Task: estimate the rev-vdW-DF2 result for B<sub>2</sub>NP in P-6m2.
Answer: polycrystalline shear modulus in the Voigt-Reuss-Hill approximation 43.69 GPa, Hill-averaged Young's modulus 113.0 GPa, C<sub>11</sub> 438.1 GPa, C<sub>12</sub> 229.0 GPa, C<sub>13</sub> 0.17 GPa and C<sub>33</sub> 32.98 GPa

Task: estimate the PET-OMat-S (machine-learned potential) result for LiAgSbNi3O8 in R3m.
Answer: lowest zone-center optical phonon frequency (negative if imaginary) 75.94 cm-1

Q: What does PBE+U give for Mn<sub>4</sub>HgGaO<sub>7</sub> in P6<sub>3</sub>/mmc?
A: The lattice constant a is 3.479 Å and the lattice parameter c is 34.07 Å.

Q: What does rev-vdW-DF2 give for ScB<sub>2</sub>P<sub>3</sub> in Cmcm (with the lattice vectors of AlB<sub>2</sub>P<sub>3</sub>) (remark: doubtful: the gap is so narrow that the bands may be crossed or inverted)?
A: The computed band-gap energy is 0.1 eV.

Q: What does RPBE give for Rb<sub>2</sub>WCl<sub>6</sub> in Fm-3m?
A: The mean atomic volume is 34 Å3/atom.
Experiment gives it a volume of 27.42 Å³/atom (293 K, diffraction).

Q: What does DFT (PBEsol) give for 3R-CaSi<sub>2</sub> in R-3m (+1.2% (0001) biaxial strain)?
A: The DOS within ~0.2 eV of E<sub>F</sub> is 0.255 states/eV per atom, the Fermi velocity averaged over the Fermi surface is 4.125 10⁵ m/s, the strain energy per atom is 3.136 meV atom⁻¹ and the average in-plane normal stress (+ tensile, − compressive) is 1.874 GPa.

Q: What does rVV10 give for a two-dimensional crystal of PbSe?
A: The IP is 4.6 eV.

Task: estimate the r2SCAN meta-GGA result for antiperovskite Cr<sub>3</sub>GaN (-2.4% (001) biaxial strain).
Answer: lowest zone-center optical phonon frequency (negative if imaginary) -32.68 cm-1